1. WMoO6 (P2_1, monoclinic): r2SCAN (remark: doubtful) average electron effective mass 0.51 m_0
2. K2SnGeCl6 (P4/mmm, tetragonal): PBEsol average volume per atom 30.3 Å3/atom
3. TiNbRu4IrAl3 (Amm2): PBEsol formation enthalpy -0.69 eV atom⁻¹
4. 1T-tantalum diselenide (P-3m1, trigonal), -4.5% isotropic strain within the (0001) plane: optB88-vdW average volume per atom 21.1 Å3/atom; vs observed: unstrained TaSe2 (P63/mmc): volume = 21.67 Å³/atom (diffraction)
5. ZrPtS2Se2 (P2/m, monoclinic): PBE+D3(BJ) (remark: doubtful) average electron effective mass 0.43 m_0
6. AgCuSn (I4/mmm, tetragonal), ε = +2% along [110], all other strain components zero: PBE electronic density of states near the Fermi level (within about 0.2 eV) 0.346 states/eV per atom, total energy per atom referenced to zero strain 2.206 meV/atom, applied uniaxial stress (σ > 0 for tension) 1.645 GPa
7. InAl3As4 (Amm2, orthorhombic), -1% isotropic strain within the (010) plane: SevenNet-l3i5+D3(BJ) (machine-learned potential) total energy per atom referenced to zero strain 1.744 meV/atom, average of the two in-plane principal stresses (tension taken as positive) -1.155 GPa
8. IrPt7 (Cmmm, orthorhombic), -0.5% isotropic strain within the (001) plane: PET-OMat-S (machine-learned potential) average volume per atom 15.4 Å3/atom
9. Mg3CdZn2Te6 (P3m1, trigonal): PBEsol formation enthalpy -0.53 eV atom⁻¹
10. Ag2Co2AlGaO6 (Pmm2, orthorhombic), treated as non-magnetic: HSEsol calculated energy gap 0.00 eV
11. CdZnPBr (Cm, monoclinic): r2SCAN calculated energy gap 0.30 eV
12. Fe4Co3Pd (Im-3m): SevenNet-l3i5 (machine-learned potential) bulk elastic modulus 187 GPa